Computed values

At the r2SCAN+U level, SrLaNiRuO6 [Pc] shows a bulk modulus of 161 GPa.

According to r2SCAN meta-GGA, YRu$_2$CP [Cmcm] has a bulk modulus of 204 GPa.

According to r2SCAN meta-GGA, LaPtAlGe [Cmcm] has a bulk modulus of 104 GPa.

According to r2SCAN+rVV10, C$_2$H$_4$CdIN$_5$ [P2$_1$/c] has a bulk modulus of 19 GPa.

At the r2SCAN meta-GGA level, YRhGa [Pnma] shows a bulk modulus of 118 GPa.

At the r2SCAN+rVV10 level, La$_4$BiAs$_2$Te [P2/m] shows a bulk modulus of 64 GPa.

According to r2SCAN meta-GGA, La$_2$RhPdGe$_4$ [Amm2] has a bulk modulus of 101 GPa.

At the r2SCAN meta-GGA level, Hf$_6$Ga$_2$As [P$\bar{6}$2m] shows a bulk modulus of 135 GPa.

According to r2SCAN+rVV10, BaAg$_2$AlSe$_4$ [I222] has a bulk modulus of 49 GPa.

According to r2SCAN meta-GGA, Ni2InP [Pmmn] has a bulk modulus of 131 GPa.

According to r2SCAN+rVV10, La$_3$SbN [P6$_3$/mmc] has a bulk modulus of 62 GPa.

At the r2SCAN+rVV10 level, MgPt$_3$O$_8$ [R$\bar{3}$m] shows a bulk modulus of 84 GPa.

According to r2SCAN meta-GGA, Ti$_5$Ru$_4$Al [P4/mmm] has a bulk modulus of 198 GPa.

At the r2SCAN meta-GGA level, La$_3$Ni$_2$RhPt$_6$ [R$\bar{3}$m] shows a bulk modulus of 163 GPa.

According to r2SCAN meta-GGA, Sc4AgZn2Ga [R-3m] has a bulk modulus of 85 GPa.

According to r2SCAN+rVV10, C3H5BrCuN3S [P21/c] has a bulk modulus of 16 GPa.

According to r2SCAN meta-GGA, FeSbSe [P2$_1$/c] has a bulk modulus of 117 GPa.

According to r2SCAN+rVV10, cubic CsPbBr$_3$ has a bulk modulus of 23 GPa. Experimentally, CsPbBr3 (orthorhombic perovskite, Pnma) has a bulk modulus of 17.5 GPa (300 K, high-pressure synchrotron powder XRD).

At the r2SCAN meta-GGA level, La2PdAgGe2 [P-6m2] shows a bulk modulus of 83 GPa.

At the r2SCAN meta-GGA level, NdRuGe [P4/nmm] shows a bulk modulus of 88 GPa.

At the r2SCAN meta-GGA level, Ba$_5$CaMg$_6$ [Immm] shows a bulk modulus of 18 GPa.

According to r2SCAN meta-GGA, La3Pt4In2Ge2 [P-3m1] has a bulk modulus of 94 GPa.

At the r2SCAN meta-GGA level, Ba$_2$InSn$_6$ [P$\bar{3}$m1] shows a bulk modulus of 39 GPa.

According to r2SCAN meta-GGA, ScMgNiGa [F$\bar{4}$3m] has a bulk modulus of 91 GPa.

According to r2SCAN meta-GGA, SrLaZnGa [F$\bar{4}$3m] has a bulk modulus of 43 GPa.

According to r2SCAN meta-GGA, Sc3CuSn3 [C2/m] has a bulk modulus of 80 GPa.

At the r2SCAN meta-GGA level, ordered La$_3$In$_{0.8}$Al$_{0.2}$ [P4/mmm] shows a bulk modulus of 37 GPa.

At the r2SCAN meta-GGA level, Sc$_2$ZrZn$_2$ [Cmcm] shows a bulk modulus of 84 GPa.

At the r2SCAN meta-GGA level, Na3SbO3 [I-43m] shows a bulk modulus of 46 GPa.

At the r2SCAN meta-GGA level, YCoNi$_2$Ga$_4$ [R$\bar{3}$m] shows a bulk modulus of 116 GPa.

According to r2SCAN meta-GGA, WNi$_5$Cu$_2$ [I4/mmm] has a bulk modulus of 221 GPa.

At the r2SCAN meta-GGA level, HfTiC2 [R-3m] shows a bulk modulus of 250 GPa.